With r²SCAN, we obtain for Ti4MoAl3 (Cm) (-3% biaxial strain in the (100) plane) a lattice constant a of 10.28 Å, a lattice constant b of 8.914 Å, a lattice constant c of 2.749 Å, a density of 4.878 g/cm³, a mean distance to the nearest neighbour of 2.674 Å and a shortest distance from Ti to its first shell of neighbours of 2.637 Å.

Calculations on ZrVSiGe (Pmm2) with PET-OMat-S (machine-learned potential) (remark: without LO-TO splitting) yield a highest zone-center phonon frequency of 384 cm⁻¹.

With GGA-PBEsol, we obtain for TlLuO2 (R-3m) a mean electron effective mass of 0.61 electron masses.

Calculations on OsSbS (P2<sub>1</sub>/c) (+1.5% [100] uniaxial strain) with revTPSS yield a theoretical smallest direct gap of 1.316 eV. As measured, unstrained OsSbS (P21/c) has a band gap of 1.2 eV (powder, 300 K, handbook value).

Calculations on IrPdGe<sub>2</sub> (P2<sub>1</sub>) with PET-OMat-S (machine-learned potential) yield a shear modulus (Hill average) of 36.79 GPa and a Young's modulus (Hill average) of 102.0 GPa.

Calculations on Pb<sub>3</sub>HfTi<sub>2</sub>O<sub>9</sub> (Cmmm) (at a pressure of 8 GPa) with r²SCAN+rVV10 yield a hole mass (harmonic mean over directions) of 0.456 m_e.

With PET-OMat-S (machine-learned potential), we obtain for Ge<sub>2</sub>Bi<sub>2</sub>Se<sub>2</sub>Te<sub>3</sub> (Cm) (remark: without LO-TO splitting) a highest zone-center phonon frequency of 198 cm⁻¹.

Calculations on Hf<sub>2</sub>TiO<sub>6</sub> (Immm) (in the unit cell of Hf<sub>2</sub>ZrO<sub>6</sub>) with HSE yield a theoretical smallest direct gap of 2.984 eV.

Calculations on PtNiSi<sub>2</sub> (P2<sub>1</sub>) with GGA-PBEsol yield a shortest distance from Pt to its first shell of neighbours of 2.395 Å and a longest distance from Pt to its first shell of neighbours of 2.861 Å.

With SevenNet-l3i5 (machine-learned potential), we obtain for SnGeSi (C2/m) (ε<sub>biax</sub> = +1% in the (001) plane) an energy relative to the unstrained cell of 1.408 meV/atom and a mean in-plane stress, positive in tension of 0.875 GPa.

Calculations on β-tin(II) selenide with rev-vdW-DF2 (remark: doubtful: the gap is so narrow that the bands may be inverted) yield a hole mass (harmonic mean over directions) of 0.073 m_e. Experiment gives SnSe (orthorhombic, Pnma) a hole mass of 0.15 m_e (density-of-states).

Calculations on Mg<sub>6</sub>ZnO<sub>7</sub> (R-3m) (ε<sub>biax</sub> = +1% in the (11-20) plane) with GGA-PBE yield a hole mass (harmonic mean over directions) of 1.596 m_e, an energy relative to the unstrained cell of 1.936 meV/atom and a mean in-plane stress, positive in tension of 3.426 GPa.

With HSE06@PBE, we obtain for Ga<sub>2</sub>InN<sub>3</sub> (R3) (+0.8% [0001] uniaxial strain) a theoretical smallest direct gap of 1.865 eV.

Calculations on ordered W<sub>0.25</sub>Mo<sub>0.75</sub>S<sub>2</sub> (P-6m2) (-0.75% [11-20] uniaxial strain) with DFT-LDA yield a hole mass (harmonic mean over directions) of 0.736 m_e.

With PET-OMat-S (machine-learned potential), we obtain for Ag<sub>6</sub>InSn (P4/mmm) (ε<sub>biax</sub> = -1.5% in the (001) plane) a volume of 19.1 Å³ per atom.

With PET-OMat-S (machine-learned potential), we obtain for ZrTiSi2 (P21/m) a shear modulus (Hill average) of 88.10 GPa and a Young's modulus (Hill average) of 218.7 GPa.